Calculated properties

* C51O (No. 146), (0001) face: DFT-r2SCAN (remark: may be polar) surface energy 3.56 J/m²
* MgAlO(BO3) (No. 26): DFT-r2SCAN volume 8.8 Å³ per atom [lab value: MgAlO(BO3) (Pnma): volume 8.66 Å³/atom (diffraction)]
* Ti8P9 (No. 12): DFT-r2SCAN energy of formation -1.16 eV per atom
* Li4BaSrCaSi2N6 (No. 5): DFT-r2SCAN calculated band gap 2.41 eV
* Li2MgHfZrN4 (No. 160), neutral nitrogen monovacancy (V_N), N-rich conditions: DFT-r2SCAN defect formation energy 4.11 eV
* CsSc15In14Hf6Se42 (No. 148): r2SCAN+rVV10 calculated least direct gap 0.94 eV
* Ni6In2O9 (No. 148), (2-1-16) face: r2SCAN+U ionization potential 5.22 eV
* LaBe3CoAlO7 (No. 159): r2SCAN+U bulk modulus 159 GPa
* Os2MnSi (Fm-3m): DFT-r2SCAN net moment 0.00 μB per atom
* LiAg3Ti2O6 (No. 12): DFT-HSE06 calculated least direct gap 2.79 eV, calculated band gap with spin-orbit coupling 2.72 eV
* BaPt2In2 (I4/mmm), neutral In vacancy: DFT-r2SCAN change of the net moment by a vacancy 0.00 μB
* BiZr7W16O64 (No. 146): DFT-r2SCAN density 5.11 g/cm³, energy above competing phases 60 meV/atom, cohesive energy 6.55 eV/atom
* CaCdO2 (No. 123), (0 0 1) face: DFT-r2SCAN surface energy 0.81 J/m²
* BaHfN2 (P4/nmm): r2SCANh energy of formation -1.58 eV per atom
* CaCdHf2O6 (No. 26), (0 0 1) face: DFT-r2SCAN surface energy 1.51 J/m²
* fcc Fe (Fm-3m), (311) surface: DFT-r2SCAN work function 4.24 eV [lab value: Fe (γ, Fm-3m): work function 4.31 eV (thermionic)]
* Co2Ni2Zn (I4/mmm): DFT-r2SCAN volume 11.1 Å³ per atom
* RbSnP (P63mc), (21-30) surface: DFT-r2SCAN ionization potential 2.79 eV
* cadmium metatantalate (No. 162): DFT-HSE06 energy of formation -2.56 eV per atom
* Zr8Ga3Ge11BiTe (Amm2): DFT-r2SCAN density 7.51 g/cm³, energy above competing phases 30 meV/atom, cohesive energy 4.85 eV/atom, states at Fermi level 0.31 per eV per atom
* KBi7Cu7RuO8Se8 (No. 6): DFT-r2SCAN energy of formation -0.75 eV per atom
* NaBaTiTaO6 (F-43m), (211) surface: DFT-r2SCAN surface energy 1.08 J/m²
* KAl(CN2)2 (No. 122): r2SCAN+rVV10 energy of formation -0.63 eV per atom
* BaPdCu (No. 74): r2SCAN+rVV10 calculated band gap 0.00 eV